First-principles data

Formula	Symmetry	Case	Method	Remark	net magnetic moment μ [μ_B/atom]	lab value
CuSnF6	P-31c	-	mBEEF	-	0.12	-
CrCoPt6	P4mm	-	r²SCAN+rVV10	-	0.00	-
full-Heusler ZrCo2Ga	-	-	r2SCAN	-	0.25	-
PuOI	P4/nmm	-	HSE06+D3(BJ)	-	1.67	-
CrIn12	Im-3	-	r2SCAN	not the ground state	0.31	-
CoNi4	I4/m	-	PBEsol	-	0.82	-
MnPd2Al4	R-3m	spins antiparallel between neighbouring (10-11) planes	PBEsol	-	0.00	-
Fe5Ni6Al	Immm	+1.5% uniaxial strain along [001], other dimensions held	HSE06	-	1.58	-
Gd2CN2O2	P-3m1	-	r²SCAN0	-	2.00	-
FeZnPb2O6	R3	-	HSE06	-	0.40	-
FeSi2	P6/mmm	-	LDA	-	0.81	-
H4FeO2Br2	C2/m	AFM ↑↑↓↓	r2SCAN	-	0.00	-
NiPd3	Cmmm	-	PBEsol	-	0.43	-
Ti2Co	I4/mmm	+2.4% uniaxial strain along [110]	optB88-vdW+SOC	-	0.07	-
HfWVTe6	P3m1	-	MN15-L	-	0.16	-
LiNi5	Cmmm	-	MS0	-	0.55	-
GdScP2	R-3m	-	WC	-	1.74	-
Ba2CoAgN2	Pmmm	-	AM05	-	0.00	-
TiN	P-6m2	-	WC	-	0.23	-
Mn3N2	I4/mmm	-3% [001] uniaxial strain	PBEsol	not the ground state	1.38	-
FeMg6Ge2	P-62m	(11-20)-plane biaxial strain: -4.5%, cell clamped out of plane	HSE03	-	0.29	-
TaMn4PtC2	Immm	-	r2SCAN	-	0.69	-
Hf2FeIn	P4/mmm	-	r2SCAN	doubtful: it relaxed to a cell whose proportions differ from the given one's by over 8%	0.25	-
Fe4TiSnO8	I-4m2	-	PBE+U	-	0.00	-
Pt2Co3	P-3m1	-	LDA	-	1.25	-
Co3CuNi4	Cm	+3% biaxial strain in the (001) plane, other dimensions held	PBEsol	-	0.95	-
BaFeSeO6	C2	spins up-down-up-down	LDA+U	-	0.00	-
LaYMnRh2	Pmmn	-	r2SCAN	-	0.85	-
Cr2P2O7	P2_1/c	lattice parameters set to Co2P2O7 values	HSE06	-	0.73	-
Li2CoCrO4	C2/m	+0.5% [001] uniaxial strain	WC	-	0.00	-
Mn5Al2C3	R-3m	-	r2SCAN	-	1.18	-
MnRhCoGe	F-43m	-	PBEsol	-	1.25	saturation moment per atom = 1.225 μB (LiMgPdSn-type (Y-type) cubic Heusler, 5 K, vibrating sample magnetometry up to 50 kOe)